DFT results

With DFT-PBE, we obtain for TiO2 (P3121) a bulk modulus K of 69 GPa. When TiO2 (rutile, P42/mnm) is measured, the bulk modulus is 211 GPa. Calculations on Al$_2$BAs$_3$ (No. 156) (fixed Ga$_2$BAs$_3$ cell) with DFT-PBE yield an average nearest-neighbor distance of 2.287 Å and an average Al-site bond length (4 nearest neighbors) of 2.425 Å. Calculations on TiNbAlC (No. 164) (uniaxial strain ε = +3.6% along [0001]) with SCAN yield an average DOS within approximately ±0.2 eV of the Fermi level of 0.284 states/eV per atom. With DFT-PBE, we obtain for NaAuSe (No. 129) (remark: without LO-TO splitting) a highest optical phonon frequency at Γ of 157 cm-1. With PBE+D3(BJ), we obtain for tetragonal silicon(IV) sulfide (remark: without LO-TO splitting) a highest optical phonon frequency at Γ of 549 cm-1. In the lab, SiS2 (bulk chain structure of edge-sharing tetrahedra, Ibam) shows a highest zone-centre phonon of 630 cm⁻¹ (Raman). With PBEsol+U, we obtain for KLaTi2O6 (Amm2) a theoretical energy band gap of 2.46 eV. With DFT-PBEsol, we obtain for ordered In$_{0.5}$Ga$_{0.5}$Sb (No. 156) a bulk modulus K of 46 GPa. Calculations on SnGe3Si2N8 (Pm) (+0.8% uniaxial strain along [010]) with HSE06@PBE yield a theoretical energy band gap of 3.60 eV. Calculations on CuAlCl$_4$ (cuprous tetrachloroaluminate) (No. 10) with PET-OMAD-S+D3(BJ) (machine-learned potential) yield an E$_f$ of -1.17 eV/atom. Calculations on Fe3Co (Cmmm) with DFT-PBE yield a first-shell Fe bond distance (max.) of 2.475 Å. Calculations on InAuO (P-42m) with DFT-PBEsol yield an average DOS within approximately ±0.4 eV of the Fermi level of 0.219 states/eV per atom. Calculations on rhombohedral lithium metaniobate (No. 161) with DFT-PBE (remark: doubtful) yield an electron effective mass m* of 1.13 m_e. Calculations on Nb$_2$V$_2$CN$_3$ (No. 8) (uniaxial strain ε = -3% along [001]) with DFT-PBE yield a first-shell Nb bond distance (max.) of 2.230 Å and an average lateral strain of 0.893 %. With DFT-r2SCAN, we obtain for CsCl-type ruthenium monoaluminide a unit-cell edge length a of 2.983 Å, a crystallographic density D$_x$ of 8.012 g/cm3, an average nearest-neighbor distance of 2.583 Å, a smallest first-neighbour distance of aluminum of 2.583 Å and a first-shell Al bond distance (max.) of 2.583 Å. As measured, it has a = 2.992 Å (diffraction) and a density of 7.95 g/cm³ (B2). Calculations on a free-standing 2D crystal of GeSb$_2$Te$_4$ (GST-124) with DFT-PBEsol yield an average nearest-neighbor distance of 2.962 Å, a vertical height h between the lowest and highest atoms of 10.75 Å, a unit-cell edge length a of 4.216 Å and an average Sb-site bond length (6 nearest neighbors) of 3.060 Å. Calculations on SrPbSn$_2$O$_6$ (No. 121) (uniaxial strain ε = -0.5% along [110]) with DFT-PBE yield a unit-cell edge length a of 5.744 Å, a c lattice constant of 8.392 Å, a crystallographic density D$_x$ of 7.535 g/cm3, an average nearest-neighbor distance of 2.191 Å, a smallest first-neighbour distance of tin of 2.075 Å and a first-shell Sn bond distance (max.) of 2.099 Å. With GLLB-SC, we obtain for ordered Al$_{0.5}$In$_{0.5}$GaO$_3$ (No. 164) ((0001) biaxial strain, ε = +0.5%) (remark: doubtful) a hole effective mass (harmonic mean over directions) of 2.107 m_e. Calculations on ordered SnSi$_{1.5}$Ge$_{0.5}$C$_2$ (No. 160) ((0001) in-plane biaxial strain of +1%, no out-of-plane cell relaxation) with DFT (LDA) yield an average DOS within approximately ±0.2 eV of the Fermi level of 0.092 states/eV per atom, an energy relative to the unstrained structure of 3.116 meV/atom and a mean biaxial stress (tension positive) of 3.511 GPa. Calculations on ordered W$_{0.5}$Mo$_{0.5}$S$_{0.5}$Se$_{1.5}$ (No. 156) ((0001) biaxial strain, ε = -0.75%) with PET-MAD-S 1.6+D3(BJ) (machine-learned potential) yield an energy relative to the unstrained structure of 1.598 meV/atom and a mean biaxial stress (tension positive) of -1.768 GPa. Calculations on PdNiGe$_2$ (No. 11) (uniaxial strain ε = -2.25% along [010]) with LAK yield a theoretical energy band gap of 0.00 eV. Calculations on SiBr$_3$ (disilicon hexabromide) (No. 12) (strained +2.25% in shear between [100] and [010]) with DFT (LDA) yield a theoretical smallest valence-to-conduction band gap at the same k-point of 3.817 eV. With SevenNet-0 (machine-learned potential), we obtain for Sr2RuNbO6 (P4/mmm) (+1.6% biaxial strain in the (110) plane) an energy relative to the unstrained structure of 4.932 meV/atom and a mean biaxial stress (tension positive) of 3.689 GPa. Calculations on Ti$_4$Co$_7$Ge$_6$ (No. 229) with DFT (LDA) (remark: doubtful) yield an average DOS within approximately ±0.4 eV of the Fermi level of 0.595 states/eV per atom. With r2SCAN+D3(BJ), we obtain for ordered Hf$_{0.75}$Zr$_{0.25}$S$_{1.25}$Se$_{0.75}$ (No. 8) an E$_f$ of -1.76 eV/atom. Calculations on ordered In$_{0.6}$Ga$_{0.4}$P$_{0.8}$As$_{0.2}$ (No. 160) (uniaxial strain ε = +1.5% along [0001]) with DFT-PBE yield an average lateral strain of -0.295 %. Calculations on NbMoN2 (P3m1) with PET-OMat-S (machine-learned potential) (remark: without LO-TO splitting) yield a highest optical phonon frequency at Γ of 539 cm-1. Calculations on ordered MoSe$_{1.5}$Te$_{0.5}$ (No. 187) (P3m1-ordered, unlike-pair fraction 15%) with DFT (LDA) yield a theoretical energy band gap of 0.23 eV. When MoSe1.5Te0.5 (alloy, P63/mmc) is measured, the optical gap is 1.42 eV (1 layer, photoluminescence peak). Calculations on a free-standing 2D crystal of BiSbSe$_3$ (+2.4% in-plane biaxial strain) with DFT (LDA) (remark: doubtful) yield a conduction band minimum below the vacuum level of 5.59 eV. With DFT (LDA), we obtain for tetragonal strontium nickel tungstate a total magnetic moment per atom of 0.20 μB/atom. Calculations on ordered Cd$_{0.6}$Mg$_{0.4}$Se$_{0.8}$Te$_{0.2}$ (No. 8) with TPSS (remark: doubtful: it includes the strain energy of another functional's geometry) yield an E$_f$ of -0.83 eV/atom. Calculations on a free-standing 2D crystal of PbBrI with DFT-PBE yield a theoretical energy band gap of 2.73 eV. With SevenNet-0 (machine-learned potential), we obtain for ordered Zr$_{0.5}$Ti$_{0.5}$Si$_2$ (No. 38) ((001) biaxial strain, ε = +2.4%) an atomic volume of 16.0 Å3/atom.